According to DFT-PBEsol, FeSi-type OsSi [P2_13, No. 198] has a V/N of 13.4 A^3/atom. In experiments on it, the volume is 13.22 Å³/atom (diffraction).
According to DFT-PBEsol, O6Pb2RuSn [P4/mmm, No. 123] has a V/N of 12.8 A^3/atom.
At the PET-OMat-S+D3(BJ) (machine-learned potential) level, MoSe2Te2W [Imm2, No. 44] (uniaxial strain ∥ [001]: +3%) shows a V/N of 22.6 A^3/atom.
At the MACE-MPA-0 (machine-learned potential) level, ScGa2AlO6 [R3] shows a V/N of 10.1 A^3/atom.
At the PET-OMat-S (machine-learned potential) level, Nb3V2N5 [Amm2] (+1% biaxial strain in the (100) plane) shows a V/N of 10.3 A^3/atom.
At the DFT-PBE level, Zn2GeSiN4 [P21] (-2% uniaxial strain along [100]) shows a V/N of 11.0 A^3/atom.
At the rev-vdW-DF2 level, ordered Mo0.75W0.25S2 [Imm2, No. 44] ((010) plane strained biaxially by -2%) shows a V/N of 17.4 A^3/atom.
At the PET-MAD-S 1.6 (machine-learned potential) level, CdTe3Zn2 [P3m1, No. 156] (uniaxial strain ∥ [1-100]: -2%) shows a V/N of 30.4 A^3/atom.
According to PET-OMat-S (machine-learned potential), MoSb2 [Pnnm] (-1.6% biaxial strain in the (001) plane) has a V/N of 23.8 A^3/atom.
According to DFT-PBE, B6Sr [Pm-3m, No. 221] has a V/N of 10.6 A^3/atom.
According to DFT (LDA), Cd3Hg3Se8Zn2 [Cmm2, No. 35] has a V/N of 26.4 A^3/atom.
At the PET-MAD-S 1.6 (machine-learned potential) level, ordered Sn0.25Ge0.375Si0.375 [Cm, No. 8] (uniaxial strain ∥ [100]: +1%) shows a V/N of 24.7 A^3/atom.